Computed values

* Sc8O8STe3 (P4/mmm): PBEsol ρ 4.884 g/cm^3, mean nearest-neighbour (NN) spacing 2.301 Å, a 3.653 Å, lattice constant c 23.00 Å, Sc-site bond length averaged over the 4 nearest neighbours 2.077 Å
* MnPb (P213): PBEsol ρ 11.14 g/cm^3, mean nearest-neighbour (NN) spacing 2.813 Å, a 5.387 Å, Pb-site bond length averaged over the 13 nearest neighbours 3.096 Å
* MnMg4S5 (P3m1): PBE ρ 2.267 g/cm^3, mean nearest-neighbour (NN) spacing 2.452 Å, a 4.044 Å, lattice constant c 32.33 Å, Mg-site bond length averaged over the 4 nearest neighbours 2.464 Å
* TiVCu2 (Pmm2): PBE ρ 6.886 g/cm^3, mean nearest-neighbour (NN) spacing 2.602 Å, a 2.637 Å, b 4.558 Å, lattice constant c 4.532 Å, V-site bond length averaged over the 12 nearest neighbours 2.678 Å
* matlockite-type BaFCl (P4/nmm): PBE ρ 4.440 g/cm^3, mean nearest-neighbour (NN) spacing 2.861 Å, a 4.427 Å, lattice constant c 7.320 Å, Cl-site bond length averaged over the 9 nearest neighbours 3.345 Å; vs expt.: density = 4.51 g/cm³ (tetragonal, 291 K), a = 4.394 Å
* V2CN (P-3m1), ferromagnetic (10-10) planes stacked antiferromagnetically: PBEsol ρ 6.076 g/cm^3, mean nearest-neighbour (NN) spacing 2.066 Å
* SnSi2O6 (C2): PBEsol ρ 3.532 g/cm^3, mean nearest-neighbour (NN) spacing 1.662 Å, a 9.199 Å, b 4.869 Å, lattice constant c 5.686 Å, cell angle beta (conventional cell) 90.71 degrees
* Pb4SSeTe2 (Pm): rev-vdW-DF2 ρ 7.817 g/cm^3, mean nearest-neighbour (NN) spacing 3.022 Å, a 4.534 Å, b 4.459 Å, lattice constant c 12.56 Å, cell angle beta (conventional cell) 90.18 degrees
* NbW (Cmmm): PBE ρ 13.59 g/cm^3, mean nearest-neighbour (NN) spacing 2.795 Å, a 3.236 Å, b 4.559 Å, lattice constant c 4.585 Å, W-site bond length averaged over the 8 nearest neighbours 2.801 Å
* calcium sulphate (CaSO4) (Pmn21): PBE ρ 2.739 g/cm^3, mean nearest-neighbour (NN) spacing 1.628 Å, a 6.823 Å, Ca-site bond length averaged over the 6 nearest neighbours 2.416 Å; vs expt.: CaSO4 (anhydrite, Cmcm): density = 3 g/cm³
* BaCaTi2O6 (Fm-3m), (110) in-plane biaxial strain of +1%: PBEsol ρ 5.058 g/cm^3, mean nearest-neighbour (NN) spacing 2.120 Å, d_min(Ca–first shell) 2.747 Å, largest Ca–ligand distance in the first coordination shell 2.792 Å, out-of-plane strain normal to (110) -0.632 %
* LaBi2RuO6 (R3): PBE ρ 8.086 g/cm^3, mean nearest-neighbour (NN) spacing 2.169 Å, a 5.945 Å, lattice constant c 15.18 Å, Ru-site bond length averaged over the 6 nearest neighbours 2.090 Å